Computed values

When BiZnO2Cl [P4mm] is calculated with r²SCAN, the computed Eg (direct) is 3.37 eV and the computed band-gap energy (incl. SOC) is 2.10 eV.

When elpasolite InLiK2F6 is calculated with HSE06, the computed Eg (direct) is 7.87 eV.

We ran r2SCAN+rVV10 on Sr3Fe2O5 [Immm] and found that its computed Eg (direct) is 1.06 eV.

When LiCdCrF6 [P-31c] is calculated with r2SCAN+U, the computed Eg (direct) is 3.93 eV.

We ran HSE06 on AgCuF6 [P312] and found that its computed Eg (direct) is 2.94 eV.

We ran PBE0 on TlLuC2O6 [R-3, rhombohedral] and found that its computed Eg (direct) is 6.85 eV, its calculated density is 5.58 g/cm^3 and its formation energy with respect to competing phases is -32 meV atom⁻¹.

We ran r²SCAN on the sodium aluminum carbide NaAlC [P63/mmc, hexagonal] and found that its computed Eg (direct) is 0.37 eV.

When monoclinic K2TeBr6 is calculated with HSEsol, the computed Eg (direct) is 3.10 eV, the computed band-gap energy (incl. SOC) is 2.69 eV, the calculated density is 3.72 g/cm^3 and the formation energy with respect to competing phases is -43 meV atom⁻¹. In the lab, it shows an optical gap of 2.17 eV (optical).

We ran HSEsol on the sodium barium strontium phosphide Na3Ba2SrP3 [P-62m, hexagonal] and found that its computed Eg (direct) is 0.85 eV, its calculated density is 3.52 g/cm^3 and its formation energy with respect to competing phases is 198 meV atom⁻¹.

We ran HSE06 on Na3Au(N3)2 [P-3m1] and found that its computed Eg (direct) is 1.44 eV.

When the lead niobium sulfide Pb6Nb2S11 [P-3, trigonal] is calculated with r²SCAN, the computed Eg (direct) is 2.38 eV.

When LaFe3(BO3)4 [R32] is calculated with r²SCAN, the computed Eg (direct) is 1.94 eV.

When Cs5PtAu3 [Cmcm] is calculated with HSE06, the computed Eg (direct) is 1.98 eV.

When the sodium manganese iron oxide Na2MnFeO4 [P2/m, monoclinic] is calculated with r2SCAN+U, the computed Eg (direct) is 1.37 eV.

We ran r2SCAN+U on SrCoTe2O6 [P21, monoclinic] and found that its computed Eg (direct) is 3.23 eV.

We ran HSE06 on the sodium copper niobium sulfide NaCu2NbS4 [Ama2, orthorhombic] and found that its computed Eg (direct) is 2.62 eV.

We ran HSE06 on the magnesium telluride Mg2Te [I-4m2, tetragonal] and found that its computed Eg (direct) is 1.25 eV.

When the strontium iodide SrI2 [Pnma, orthorhombic] is calculated with PBE, the computed Eg (direct) is 3.83 eV.

We ran HSE06 on the barium lead oxide BaPbO2 [Fdd2, orthorhombic] and found that its computed Eg (direct) is 2.94 eV.

When the cesium manganese selenide Cs4MnSe4 [Ama2, orthorhombic] is calculated with r2SCAN+rVV10, the computed Eg (direct) is 1.71 eV.

We ran HSE06 on the barium actinium thorium oxide BaAc2Th2O8 [R-3m, rhombohedral] and found that its computed Eg (direct) is 4.51 eV.

We ran r²SCAN on the yttrium manganese chromium oxide Y2MnCrO6 [P21/c, monoclinic] and found that its computed Eg (direct) is 0.78 eV.

We ran r2SCAN+rVV10 on PbFCl-type PbIF and found that its computed Eg (direct) is 2.14 eV.

When the cesium iron fluoride CsFeF3 [C2/c, monoclinic] is calculated with r2SCAN+U, the computed Eg (direct) is 3.38 eV.

When wurtzite MgTe [P63mc, hexagonal] is calculated with HSE06, the computed Eg (direct) is 3.30 eV, the computed band-gap energy (incl. SOC) is 3.02 eV, the calculated density is 3.73 g/cm^3 and the formation energy with respect to competing phases is -506 meV atom⁻¹. Experiment gives it a band gap of 3.49 eV (β, wurtzite, direct) and a density of 3.86 g/cm³ (wurtzite, calculated density).

We ran HSE06 on CdSbS2Br [C2/m, monoclinic] and found that its computed Eg (direct) is 2.38 eV.

When the lithium lutetium oxide LiLuO2 [Pmmn, orthorhombic] is calculated with PBE0, the computed Eg (direct) is 6.64 eV, the calculated density is 7.48 g/cm^3 and the formation energy with respect to competing phases is 44 meV atom⁻¹.

We ran HSE06 on Ba2KBrO6 [Fm-3m, cubic] and found that its computed Eg (direct) is 3.56 eV.

When Hf2Li4Se3S3 [P-62m, hexagonal] is calculated with PBE, the computed Eg (direct) is 0.25 eV.

We ran HSE06 on BaSrAuCl2F3 [Cmme] and found that its computed Eg (direct) is 3.37 eV.

We ran r²SCAN on Na3SbS4 [I-42m, tetragonal] and found that its computed Eg (direct) is 2.79 eV.

When the sodium silver iodide NaAgI2 [I-42d, tetragonal] is calculated with r2SCAN+rVV10, the computed Eg (direct) is 2.51 eV.